r2SCAN gives monoclinic ordered Sn0.5Ge0.25Si0.25 in C2, No. 5 (ε_[100] = +1.2%, uniaxial) (remark: without LO-TO splitting) a highest optical phonon frequency at Γ of 426 1/cm. PBEsol+SOC gives TaZrMo4 in F-43m (on the lattice of HfZrMo4) a near-Fermi-level density of states (DOS, window half-width ≈ 0.2 eV) of 0.694 states/eV per atom. r2SCAN+D3(BJ) predicts that triclinic sulfur(IV) oxide in P1, No. 1 (under an applied pressure of 1 GPa) has a min. optical phonon freq. at Γ (imag. as negative) of 73.26 1/cm. r2SCAN+D3(BJ) gives monoclinic Br4ClIY2 in Cm, No. 8 a formation energy from the elements of -2.34 eV/atom. BEEF-vdW predicts that trigonal Pb4Se5TeZn2 in P-3m1, No. 164 (in the unit cell of Pb4Cd2Se5Te) has a near-Fermi-level density of states (DOS, window half-width ≈ 0.4 eV) of 0.103 states/eV per atom. SG4 predicts that TiAl in P-6m2 has a near-Fermi-level density of states (DOS, window half-width ≈ 0.2 eV) of 1.271 states/eV per atom and an average Fermi velocity of 2.928 10⁵ m/s. HSE06 gives orthorhombic NiSi2V2 in Immm, No. 71 a calculated band gap of 0.00 eV. MGGAC gives B20 manganese monosilicide a net spin moment of 1.04 μ_B/atom. When MnSi (P213) is measured, the saturation moment per atom is 0.2 μB (cubic B20, single crystal, SQUID magnetometry). PBEsol predicts that CGeV2 MAX phase has a phonon-limited in-plane resistivity ρab at room temperature of 20.44 micro-ohm cm, a 300 K lattice-scattering resistivity along c of 29.11 micro-ohm cm, an EPC constant λ of 0.442 and a mean free path of electrons at room temperature of 4.922 nm. As measured, it has a resistivity of 36 μΩ cm (300 K). PBEsol predicts that tetragonal CrIr8Mo in P4/m, No. 83 (remark: without LO-TO splitting) has a highest optical phonon frequency at Γ of 235 1/cm. SevenNet-0 (machine-learned potential) predicts that orthorhombic Pd5Pt in Cmmm, No. 65 has a min. optical phonon freq. at Γ (imag. as negative) of 72.88 1/cm. PBEsol+SOC predicts that monoclinic CoGe2I6 in C2/m, No. 12 has a max. atomic spin moment ms of 2.244 μ_B and a largest single-atom μ_orb (magnitude) of 0.317 μ_B.